First-principles data

DFT-HSE06 gives In2SnP (P63/mmc) an atomic volume of 24.5 A^3/atom. DFT-r2SCAN predicts that Y2Re2CSi2 (C2/m) has an atomic volume of 17.1 A^3/atom. rVV10 gives C₁₀H₂₂MnN₄O₁₆P₄ (P-1) (under 5 GPa pressure) an atomic volume of 8.2 A^3/atom. Measurements on C10H22MnN4O16P4 (P-1) at ambient pressure find a volume of 9.59 Å³/atom (291 K, diffraction). EAM (force field) gives trititanium aluminide (P6₃/mmc) (biaxially strained by -0.5% in the (11-20) plane) an atomic volume of 17.1 A^3/atom. In the lab, unstrained Ti3Al (P63/mmc) shows a volume of 16.72 Å³/atom (300 K, diffraction). MACE-MPA-0 (machine-learned potential) predicts that IrGa₂O₆ (Pnnm) has an atomic volume of 11.2 A^3/atom. DFT-r2SCAN gives cubic perovskite SrNbO₃ (Pm-3m) (under 5 GPa pressure) an atomic volume of 12.8 A^3/atom. In experiments on SrNbO3 (Pnma) at ambient pressure, the volume is 13.07 Å³/atom (diffraction). r2SCAN+D3(BJ) gives zirconium ditelluride (P6₃/mmc) an atomic volume of 31.3 A^3/atom. PET-MAD-S 1.6 (machine-learned potential) gives Mg₄La₂AuAg (Amm2) (biaxially strained by +1.2% in the (010) plane) an atomic volume of 24.9 A^3/atom. DFT-HSE06 gives TaCo2Al5 (I4/mmm) (at 6 GPa) an atomic volume of 13.0 A^3/atom. SevenNet-0 (machine-learned potential) gives La6CuAuAl6Si4 (P-62m) (+3% biaxial strain in the (0001) plane) an atomic volume of 22.9 A^3/atom. DFT-r2SCAN gives CuMgSe₂ (Cmc2₁) an atomic volume of 21.8 A^3/atom. DFT-r2SCAN predicts that K₂Sn₂O₅ (C2/m) has an atomic volume of 17.9 A^3/atom. GFN1-xTB (tight binding) gives In₄AlP₄As (R3m) (biaxially strained by +2% in the (11-20) plane) an atomic volume of 26.2 A^3/atom. DFT (LDA) predicts that CTe2 (P42/mnm) has an atomic volume of 31.1 A^3/atom. DFT-r2SCAN gives In₂B₂N₃P (Imm2) an atomic volume of 12.8 A^3/atom. DFT-r2SCAN predicts that Ti₄Fe (I4/m) has an atomic volume of 15.3 A^3/atom. MACE-MPA-0+D3(BJ) (machine-learned potential) predicts that CaZn7O8 (P3m1) has an atomic volume of 12.7 A^3/atom. DFT-r2SCAN gives Hf₄Ag₃Au₅ (I4mm) an atomic volume of 18.7 A^3/atom. DFT-r2SCAN predicts that wolframite-type gallium tantalate (P2/c) (biaxially strained by +2% in the (010) plane) has an atomic volume of 10.8 A^3/atom. DFT-r2SCAN predicts that Rb₂MgCdF₆ (Fm-3m) (biaxially strained by -1% in the (001) plane) has an atomic volume of 14.9 A^3/atom. MACE-MPA-0 (machine-learned potential) gives PSeO (I4/mmm) an atomic volume of 15.9 A^3/atom. DFT-PBEsol gives Ba₂SrRu₃O₉ (R-3m) an atomic volume of 13.1 A^3/atom. rMS-RPBEl gives Ti₆IrBi (Pm-3) (under 6 GPa pressure) an atomic volume of 16.4 A^3/atom. DFT-HSE06 gives WV3P4 (Pm) an atomic volume of 13.3 A^3/atom.